crystal; symmetry; observed; functional; volume [Å³ per atom]
CsCuH2F8; C2/m; -; DFT-r2SCAN; 15
Y2Co2NiB6; Cmmm; -; DFT-r2SCAN; 10
LaNi₂Al₅; Immm, No. 71; -; DFT-r2SCAN; 17
Ba₂MnI₆; P2₁/c, No. 14; -; r²SCAN+U+rVV10; 40
Ba₆Sr₈Ni; R3̄, No. 148; -; DFT-r2SCAN; 57
Sc₃Ru₃SiP₂; P6̄2m, No. 189; -; DFT-r2SCAN; 15
UFe₆Ga₆; Immm, No. 71; -; DFT-r2SCAN; 14
LuCuGa₂; Cmcm, No. 63; -; DFT-r2SCAN; 17
Nb₄CoNi; I422, No. 97; -; DFT-r2SCAN; 15
AuGaSe2; I-42m; -; r²SCAN+rVV10; 26
CH₄MoN₂O₄; P2/c, No. 13; volume = 10.04 Å³/atom (100 K, diffraction); r²SCAN+rVV10; 10
Ca₇Bi₃O₂; Cmmm, No. 65; -; r²SCAN+rVV10; 25
Ni₃Cu₁₃; Amm2, No. 38; -; DFT-r2SCAN; 11
C₈H₄F₃NO₃; Pnma, No. 62; -; r²SCAN+rVV10; 10
Ag₄PbP₁₀; R3m, No. 160; -; DFT-r2SCAN; 21
Cs₃Sb₂I₆Cl₃; P3̄m1, No. 164; -; r²SCAN+rVV10; 40
Y₃Fe; Cmcm, No. 63; -; DFT-r2SCAN; 27
EuReN3; C2/c; -; DFT-r2SCAN; 16
CaLa2Ru; R3m; -; DFT-r2SCAN; 36
YCo₂As₂; I4/mmm, No. 139; -; DFT-r2SCAN; 16
SrNi₂BiSb; P2₁/m, No. 11; -; DFT-r2SCAN; 22
Hf₃TiFe₈; R3m, No. 160; -; DFT-r2SCAN; 14
AmS₂; P2₁/c, No. 14; -; DFT-r2SCAN; 21
HfBe₂; P6/mmm, No. 191; -; DFT-r2SCAN; 13
NiRh6Ir; C2/m; -; DFT-r2SCAN; 13
Co₄NiIr₄; I4/mmm, No. 139; -; DFT-r2SCAN; 12
MnTiNbSe₄; P1, No. 1; -; DFT-r2SCAN; 21
C5H3Cl2NS5; P-1; volume = 17.06 Å³/atom (298 K, diffraction); r²SCAN+rVV10; 16
BaMg2Ge2; I4/mmm; volume = 24.71 Å³/atom (diffraction); DFT-r2SCAN; 25
Sr2AgIn3Ga4; P-4m2; -; DFT-r2SCAN; 24
VRu₃; P6₃/mmc, No. 194; -; DFT-r2SCAN; 13
Yb(SeO₃)Cl; Pnma, No. 62; -; DFT-r2SCAN; 18